PBE run on Ga2S2Se [Imm2, orthorhombic], -1.2% biaxial strain in the (100) plane finished: V/N = 23.5 Å3/atom
PBE+D3(BJ) run on CdPbS2 [P3m1] finished: lowest optical phonon frequency at Γ (imaginary shown as negative) = 13.57 cm^-1
SevenNet-l3i5 (machine-learned potential) run on Na2Mg2CSe [Pmm2, orthorhombic] finished: heat of formation = -0.11 eV atom⁻¹
PBEsol run on ordered CdS0.75Te0.25 [P3m1, trigonal] finished: a-axis lattice constant = 4.235 Å, c lattice constant = 13.88 Å, ρ_calc = 5.186 g/cc, avg. NN distance rNN = 2.557 Å, smallest first-neighbour distance of cadmium = 2.509 Å, maximum distance from Cd to its first-shell neighbors = 2.808 Å
PET-OMat-S (machine-learned potential) run on Ni3Hg2Ga [P4/mmm, tetragonal], -0.75% uniaxial strain along [110] finished: V/N = 14.6 Å3/atom
PBE run on Ba2TiPbO6 [Amm2, orthorhombic], +1.5% biaxial strain in the (001) plane finished: V/N = 15.4 Å3/atom
PET-OMAD-S (machine-learned potential) run on Hf4AlSiC2 [Pm, monoclinic], at 20 GPa finished: V/N = 13.8 Å3/atom
SevenNet-0 (machine-learned potential) run on silver cobalt oxide [P4/mmm, tetragonal], at 4 GPa (remark: not the ground state; doubtful: it relaxed to a cell whose proportions differ from the given one's by over 8%) finished: V/N = 11.0 Å3/atom
PBEsol run on Li2NbAsO6 [R3, rhombohedral] finished: lowest optical phonon frequency at Γ (imaginary shown as negative) = 162.5 cm^-1
r2SCAN run on Ti2PtPdSi2 [Pmn21], +3% biaxial strain in the (100) plane, other dimensions held finished: E(ε) − E(0) = 32.62 meV/atom, mean biaxial stress (tension positive) = 11.27 GPa
PBEsol run on PbGe [P63/mmc], at 4.5 GPa finished: electronic density of states at the Fermi level N(EF) = 0.536 states/eV per atom
PBEsol run on CoCu2 [I4/mmm, tetragonal] finished: electronic density of states near the Fermi level (within about 0.2 eV) = 0.815 states/eV per atom, average vF = 3.581 10⁵ m/s, spin polarization around the Fermi energy = -61.30 %, maximum site-projected spin moment = 1.594 Bohr magnetons
r2SCAN run on MgZnO2 [P-3m1], -2.4% uniaxial strain along [11-20] finished: a-axis lattice constant = 2.995 Å, c lattice constant = 14.75 Å, ρ_calc = 5.376 g/cc, avg. NN distance rNN = 2.092 Å, smallest first-neighbour distance of magnesium = 2.076 Å, maximum distance from Mg to its first-shell neighbors = 2.133 Å
B3LYP run on wurtzite boron nitride finished: calculated minimum direct band gap = 10.46 eV [measured: BN (hexagonal (h-BN), P63/mmc): smallest direct gap = 6.4 eV (film, 300 K, photocurrent spectroscopy)]
PBE run on Pt7Sb [Fm-3m] finished: electronic density of states near the Fermi level (within about 0.2 eV) = 1.133 states/eV per atom
LDA run on Ga2PN [R3m, rhombohedral] finished: calculated Eg = 0.00 eV
HSE06@PBE run on spinel hafnium(IV) nitride finished: calculated minimum direct band gap = 2.149 eV [measured: Hf3N4 (I-43d): band gap = 1.8 eV (at an unstated temperature, by x-ray absorption and emission)]
PET-OMat-S (machine-learned potential) run on Mn2PdAu [Fm-3m, cubic] (remark: not the ground state) finished: heat of formation = -0.11 eV atom⁻¹
PET-OMat-S (machine-learned potential) run on Zr4Pb4C5Ge3 [P3m1, trigonal] (remark: doubtful: it includes the strain energy of another functional's geometry) finished: heat of formation = 0.60 eV atom⁻¹
HSE06+D3(BJ) run on LaHo3N4 [Pm-3m, cubic] finished: calculated Eg = 0.24 eV
PET-OMat-S (machine-learned potential) run on Ga4B3Sb7 [R3m, rhombohedral] (remark: without LO-TO splitting) finished: highest optical phonon frequency at Γ = 553 cm^-1
PBE run on CaCdF4 [P4/mmm], -0.8% biaxial strain in the (100) plane (remark: doubtful; without LO-TO splitting) finished: highest optical phonon frequency at Γ = 383 cm^-1
PBE+U run on Li5FeNi4O10 [R-3m, rhombohedral] finished: total magnetic moment per atom = 0.45 μ_B/atom
PBEsol run on siderite (iron carbonate) [R-3c, rhombohedral], +3% uniaxial strain along [1-100] finished: total magnetic moment per atom = 0.80 μ_B/atom
LDA run on chromium vanadate [Cmmm, orthorhombic] finished: total magnetic moment per atom = 0.49 μ_B/atom
PET-MAD-S 1.6 (machine-learned potential) run on InAl3B2N6 [P3m1, trigonal] finished: lowest optical phonon frequency at Γ (imaginary shown as negative) = 72.96 cm^-1
AM05 run on Sr2ZrTiO6 [P4/mmm, tetragonal] (remark: doubtful: it includes the strain energy of another functional's geometry) finished: heat of formation = -3.32 eV atom⁻¹
PBE run on Ti2Sn3O10 [Cmmm, orthorhombic], +3% shear strain between [001] and [010] finished: hole eff. mass (directional harmonic avg.) = 1.753 m₀, E(ε) − E(0) = 2.864 meV/atom, σ_shear = 2.632 GPa
PBE run on NiRh2Al5 [Pmm2, orthorhombic] finished: electronic density of states near the Fermi level (within about 0.2 eV) = 0.396 states/eV per atom
PBEsol+D3 run on RbSO2F [P21/m], +1% biaxial strain in the (001) plane finished: V/N = 18.0 Å3/atom [measured: unstrained RbSO2F (P21/m): volume = 19.16 Å³/atom (diffraction)]
PBEsol run on Ti8C5 [R-3m] finished: electronic density of states near the Fermi level (within about 0.4 eV) = 0.508 states/eV per atom
PBE run on Ba4Mg2In2Si3Ge [Fmm2] finished: electronic density of states near the Fermi level (within about 0.4 eV) = 0.477 states/eV per atom